Calculated properties

When the (001) surface of PdSb2 (Pa-3) (6.6 Å film) is calculated with DFT-PBE, the surface energy γ is 0.55 J/m^2.
When a neutral S vacancy in ZrSiS (P4/nmm) (24-atom supercell) is calculated with DFT-r2SCAN, the average nearest-neighbor outward relaxation at the defect site is 0.020 Å and the largest host-atom relaxation distance is 0.058 Å.
When LaAuAl3 (1 0 0) (I4mm) (slab thickness = 6.5 Å) is calculated with vdW-DF-cx, the near-Fermi-level density of states (DOS, window half-width ≈ 0.2 eV) is 0.595 states/eV per atom.
When a W-for-Nb substitution in YNbO4 (P2/c) (on 1 of 4 sublattice sites) is calculated with DFT-r2SCAN, the M_tot per cell is 1 Bohr magnetons and the maximum spin magnetic moment on a single atom is 0.707 Bohr magnetons.
We ran DFT (LDA) on MoCo2B4 (1 0 0) (Immm) (slab thickness = 7.6 Å) and found that its work function Φ is 5.57 eV.
We ran DFT-PBEsol on a Mo-for-Nb substitution in ordered Ta0.5Nb0.5C (P-6m2) (on 1 of 8 sublattice sites) and found that its lattice parameter a is 3.675 Å, its cell length c is 4.386 Å, its average distance from the dopant site to its 5 nearest neighbors is 2.128 Å and its lattice volume change on a per-atom basis is -0.523 %.
When Ta substituting for Hf (site 2 of 2) in Hf3WSi8 (Amm2) (1 in 12) is calculated with DFT-PBEsol (remark: doubtful: the cells may differ in a second way, such as a distortion that only some of them made, so their differences needn't come from the stated change), the energy of substitution is 0.72 eV.
When the (11-20) surface of KSbO3 (R-3) (5.5 Å film) is calculated with DFT-PBEsol, the ionisation energy is 5.85 eV.
When SiGe (C2/c) is calculated with DFT-r2SCAN, the formation energy per atom is 0.19 eV atom⁻¹.
When a nanosheet of Bi2Te3-type In2Te3 (R-3m) (2 layers thick) is calculated with PBE+D3(BJ), the work function Φ is 5.19 eV.
We ran DFT-HSE06 on a neutral native F interstitial in cubic ZnZrF6 (32-atom supercell) and found that its calculated maximum bandgap in the neighbourhood of the Fermi energy is 5.942 eV, its calculated E_gap (HOMO-LUMO) is 2.407 eV, its M_tot per cell is 1 Bohr magnetons and its maximum spin magnetic moment on a single atom is 0.589 Bohr magnetons.
We ran DFT-r2SCAN on a neutral Zn vacancy (site 1 of 3) in ordered Mg0.25Zn0.75O (P3m1) (32-atom supercell) and found that its average nearest-neighbor outward relaxation at the defect site is 0.181 Å and its largest host-atom relaxation distance is 0.257 Å.
When a nanosheet of Bi2ScSbSe2Te4 is calculated with DFT-r2SCAN (remark: doubtful), the electron affinity is 4.56 eV.
We ran vdW-DF-C09 on IrCu (P-6m2) and found that its near-Fermi-level density of states (DOS, window half-width ≈ 0.4 eV) is 1.087 states/eV per atom.
When SrTiO3 (R3m) is calculated with DFT-PBE, the mean atomic volume is 12.3 Å^3/atom. As measured, SrTiO3 (Pm-3m) has a volume of 11.91 Å³/atom (diffraction).
We ran DFT-PBE on a Ru-for-Os substitution in LuOs3B2 (P6/mmm) (on 1 of 18 sublattice sites) (remark: doubtful: it includes the strain energy of another functional's geometry) and found that its energy of substitution is -0.35 eV.